DFT results

We ran DFT-HSE06 on Al3MnSi2Y3 [P-62m, hexagonal] (remark: not the ground state) and found that its density of states N(E) averaged over approximately E_F ± 0.4 eV is 0.326 states/eV per atom, its spin polarization near the Fermi level is 6.03 % and its maximum local spin moment is 3.622 μB.
We ran MACE-MPA-0 (machine-learned potential) on the neutral Al vacancy (V_Al) (site 3 of 3) in Al8CoZr2 [P4/mmm, tetragonal] (33-atom supercell, referenced to the pure elements) and found that its formation energy E_f is 1.93 eV.
When Hf on a lattice site (Hf_Ru) in hcp ruthenium metal [P63/mmc, hexagonal] (1 out of 36) is calculated with DFT-r2SCAN, the energy of substitution is -0.51 eV.
When PtS6Sn2 [C2/m, monoclinic] is calculated with HSE06+D3, the average volume per atom is 22.0 A^3/atom.
We ran optB86b-vdW on the (010) surface of CdHgZnSe3 [Cm] (8.4 Å film) and found that its electron affinity χ is 4.60 eV.
When a neutral Ga vacancy in MgGaAlO4 [C2/m] (42-atom cell) is calculated with PBEsol+D3(BJ), the theoretical largest eigenvalue gap in the neighborhood of the Fermi level is 3.672 eV and the theoretical HOMO-LUMO gap is 0.000 eV.
We ran DFT-r2SCAN on tin(IV) sulfide (SnS2) [I-42d, tetragonal] and found that its average volume per atom is 28.8 A^3/atom.
We ran DFT-PBEsol on a neutral Co antisite on the Ru site (Co_Ru) (8-fold site) in Al3CoNi2Ru2 [R3m, rhombohedral] (32-site supercell) and found that its density of states N(E) averaged over approximately E_F ± 0.4 eV is 0.785 states/eV per atom, its spin polarization near the Fermi level is -42.28 %, its net spin magnetization integrated over the cell is 10.24 μB and its maximum local spin moment is 1.668 μB.
When the (110) surface of Ta3Mo4Cr [P4/mmm] (6.7 Å film) is calculated with DFT-r2SCAN, the average distance from each atom to its closest neighbor is 2.653 Å, the slab thickness between the outermost nuclei is 4.516 Å and the minimum nearest-neighbour distance is 2.443 Å.
When Ti2Ta4Nb [P-1] is calculated with DFT-PBEsol, the density of states N(E) averaged over approximately E_F ± 0.4 eV is 1.434 states/eV per atom.
When cobalt phosphoselenide (CoPSe) [Pbca, orthorhombic] is calculated with DFT-HSE06, the unit-cell parameter a is 5.559 Å, the unit-cell edge length b is 5.636 Å, the c-axis length is 11.15 Å, the mass density is 6.422 g cm⁻³, the average distance from each atom to its closest neighbor is 2.240 Å and the mean separation ⟨d⟩ between selenium and its 4 closest neighbors is 2.369 Å. As measured, it has a = 5.548, b = 5.659, c = 11.185 Å (cell quoted from ICSD 624624, on the paper's own axes) and a density of 6.39 g/cm³ (pararammelsbergite type, 298 K, X-ray density).
We ran PET-OMat-S (machine-learned potential) on Pb substituting for Sn in PtCuZn3Sn2 [P63/mmc] (1 in 12) and found that its energy of substitution is 0.59 eV.